Computed values

| Compound | Symmetry | Case | Functional | Volume [Å³ per atom] | measured |
|---|---|---|---|---|---|
| orthorhombic PtPdSi$_2$ | Pmn2$_1$, No. 31 | -1.5% strain applied along the [010] axis | PET-MAD-S 1.6 (machine-learned potential) | 15 | - |
| triclinic RuFeP$_6$O$_{18}$ | P$\bar{1}$, No. 2 | - | PBE+U | 15 | - |
| ferroelectric lithium niobate | R3c, No. 161 | (0001) in-plane biaxial strain of +0.75% | RPBE | 12 | unstrained LiNbO3 (R3c): volume = 10.62 Å³/atom (293 K, diffraction) |
| zinc-blende gallium nitride | - | external pressure of 3 GPa | GFN1-xTB (tight binding) | 13 | GaN (P63mc) at ambient pressure: volume = 11.52 Å³/atom (diffraction) |